{"compound": "ScSbSeTe2", "system": "nanosheet, in-plane εxx = εyy = +1%", "method": "DFT (r2SCAN)", "remark": "doubtful", "electron affinity χ [eV]": 4.2}
{"compound": "Ga4PAs3", "space_group": "#38", "system": "+3.6% axial strain in the [100] direction", "method": "SevenNet-l3i5 (machine-learned potential)", "volume [Å³/atom]": 23}
{"compound": "Pb3HfF10", "space_group": "Pmmm", "method": "DFT (PBE)", "CBM effective mass [m_e]": 0.46}
{"compound": "WMoN2", "space_group": "#156", "system": "P3m1 ordering, 6% unlike pairs", "method": "rev-vdW-DF2", "volume [Å³/atom]": 10}
{"compound": "cubic LuH2", "system": "biaxial ε∥ = +1%, (111) plane", "method": "DFT (r2SCAN)", "wavenumber of the lowest-lying optical phonon at the Brillouin zone centre (negative if imaginary) [cm-1]": 986.8}
{"compound": "CsLiTa2O6", "space_group": "#25", "method": "DFT (PBE)", "density [g/cm³]": 5.095, "mean NN distance [Å]": 1.984, "a-axis length [Å]": 3.869, "b-axis length [Å]": 7.667, "length of lattice vector c [Å]": 6.568, "Cs-site bond length averaged over the 12 nearest neighbours [Å]": 3.463}
{"compound": "GdAgZrO4", "space_group": "#57", "method": "PBE+U", "volume [Å³/atom]": 16}
{"compound": "Nb3V2CN4", "space_group": "#38", "system": "biaxial ε∥ = +4.5%, (010) plane", "method": "DFT (r2SCAN)", "first-shell Nb bond distance (max.) [Å]": 2.313, "strain along the (010) plane normal [%]": -2.150}
{"compound": "RuPdGeSi", "space_group": "P21", "method": "WC", "remark": "doubtful: it includes the strain energy of another functional's geometry", "enthalpy of formation [eV atom⁻¹]": -0.5}
{"compound": "TaW", "space_group": "#65", "method": "MACE-MPA-0 (machine-learned potential)", "volume [Å³/atom]": 17}
{"compound": "CaMg2Br6", "system": "nanosheet", "method": "hybrid DFT (HSE06)", "electron affinity χ [eV]": 2.3}
{"compound": "MnPtP", "space_group": "F-43m", "method": "DFT (PBEsol)", "compression modulus [GPa]": 154}
{"compound": "Zn6S5Se", "space_group": "P3m1", "system": "-1% biaxial strain in the (0001) plane", "method": "DFT (PBEsol)", "strain along the (0001) plane normal [%]": 0.688}
{"compound": "double perovskite MgLa2TiO6", "system": "+2% axial strain in the [100] direction", "method": "MACE-MPA-0+D3(BJ) (machine-learned potential)", "volume [Å³/atom]": 12, "expt.": "unstrained MgLa2TiO6 (P21/c): volume 12.10 Å³/atom (diffraction)"}
{"compound": "L12 MgAg3", "space_group": "#221", "method": "TPSS", "volume [Å³/atom]": 17, "expt.": "volume 17.34 Å³/atom (diffraction)"}
{"compound": "Cd6TeS2Se3", "space_group": "#8", "method": "DFT (PBEsol)", "volume [Å³/atom]": 26}
{"compound": "ferroelectric LiTaO3", "space_group": "#161", "method": "vdW-DF-cx", "remark": "doubtful", "CBM effective mass [m_e]": 0.93}
{"compound": "LiBaGaP2", "space_group": "#119", "method": "GW (G0W0@PBE)", "calculated smallest valence-to-conduction band gap at the same k-point [eV]": 1.009}
{"compound": "NaLaHfSnO6", "space_group": "#82", "system": "-0.8% axial strain in the [110] direction", "method": "DFT (r2SCAN)", "remark": "doubtful", "CBM effective mass [m_e]": 1.11}
{"compound": "InLa", "space_group": "#221", "system": "lattice fixed to that of ThLa", "method": "PET-OMat-S (machine-learned potential)", "G_Hill [GPa]": 10.18, "E_VRH [GPa]": 27.55, "stiffness matrix element C11 [GPa]": 35.19, "stiffness matrix element C12 [GPa]": 29.50, "stiffness matrix element C44 [GPa]": 22.09, "Poisson's ratio (Voigt–Reuss–Hill average)": 0.354}
{"compound": "AlBNAs", "space_group": "#187", "system": "P = 4.5 GPa", "method": "PBE+D3(BJ)", "remark": "without LO-TO splitting", "top zone-centre optical mode [cm-1]": 983}
{"compound": "Cd2PbSSe2", "space_group": "#119", "system": "lattice fixed to that of Cd2HgSSe2", "method": "DFT (PBE)", "mean NN distance [Å]": 2.602, "Pb-site bond length averaged over the 4 nearest neighbours [Å]": 2.867}
{"compound": "Fe5Pt3Ni2", "space_group": "#10", "method": "DFT-LDA", "a-axis length [Å]": 6.279, "b-axis length [Å]": 2.608, "length of lattice vector c [Å]": 7.648, "density [g/cm³]": 13.49, "mean NN distance [Å]": 2.481, "conventional unit cell angle β [degrees]": 105.2}
{"compound": "AlNbC2", "space_group": "#186", "method": "DFT (r2SCAN)", "harmonic average of the effective mass of holes over crystal directions [m_e]": 0.561}